Simulation summary

Al1 Ga2 Gd1 O6 (R3, #146), uniaxial [0001] strain of -1.5% / PBEsol / computed band gap 3.24 eV
Ga1 In2 Lu1 O6 (R3, #146) / PBE (remark: doubtful) / computed band gap 1.91 eV
Al2 Co1 Ti1 (Fm-3m, #225), at the lattice parameters of FeCoAl₂ / PBEsol / computed band gap 0.00 eV
B1 In1 N2 (P3m1, #156) / GW (G0W0 from PBE) / computed band gap 1.47 eV
hexagonal BN, ε_biax = +1% in the (0001) plane / HSE06@PBE / computed band gap 4.73 eV; vs measured: unstrained BN (hexagonal, P63/mmc): band gap 6.4 eV (approximate)
Bi2 Se1 Te2, free-standing 2D crystal, uniaxial strain εyy = +2%, y in-plane and ⊥ shortest lattice vector / HSE06@PBE / computed band gap 1.40 eV
Al3B5N8 (Pm) / HSE06@PBE / computed band gap 2.80 eV
Hf1 Mg2 O6 Zr1 (P4/mmm, #123) / HSE06@PBE / computed band gap 2.19 eV
Ca1 O3 Os1 (I4/mcm, #140) / PBEsol / computed band gap 0.00 eV
S1 Te3 W2, free-standing 2D crystal, biaxial strain ε∥ = +3% / PBEsol / computed band gap 0.92 eV
Au1 Co1 Cu2 Sn4 (P2/m, #10) / PBEsol / computed band gap 0.00 eV
MgZnO2 (R-3m), +1% uniaxial strain along [0001] / PBEsol / computed band gap 2.14 eV; vs measured: Mg0.5Zn0.5O (alloy): band gap 4.5 eV (film)
O2 Sn1 (C2/c, #15) / HSE06 / computed band gap 2.81 eV; vs measured: O2 Sn1 (rutile, P42/mnm): band gap 3.8 eV (powder, UV-vis-NIR diffuse reflectance)
Ba2 O6 Sn1 Ti1 (Fm-3m, #225) / HSE06 / computed band gap 4.30 eV
Bi2 Cl1 O4 Y1 (P4/mmm, #123), +2.25% equibiaxial strain in (110), other strain components zero / PBE0@PBE / computed band gap 3.06 eV; vs measured: unstrained Bi2 Cl1 O4 Y1 (P4/mmm): band gap 2.5 eV (powder, diffuse reflectance)
PbPd2O3 (Cmmm) / SCAN / computed band gap 0.00 eV
Al2 In2 N5 Y1 (Cm, #8), uniaxial [010] strain of +2% / HSE06@PBE / computed band gap 2.21 eV
Si1 Sn1 (P6₃mc, #186) / LDA / computed band gap 0.31 eV
Se4 Sn1 Zr1 (P-3m1, #164) / PBE+D3(BJ) (remark: doubtful: the gap is so narrow that the bands may be crossed or inverted) / computed band gap 0.13 eV
wurtzite MgTe, ε_biax = +1.6% in the (11-20) plane / LDA / computed band gap 1.96 eV; vs measured: unstrained MgTe (β, wurtzite, P63mc): band gap 3.49 eV (direct)
As1 Na3 S4 (I-43m, #217) / PBEsol / computed band gap 1.40 eV
Al1 F4 Tl1 (P4/mmm, #123), uniaxial [001] strain of +1.5% / HSE06@PBE / computed band gap 5.42 eV
InGaSe2 (I222) / r2SCAN / computed band gap 0.26 eV
C2 Si1 Sn1 (P-4m2, #115), ε_biax = +2.4% in the (001) plane / GW (G0W0 from PBE) / computed band gap 1.87 eV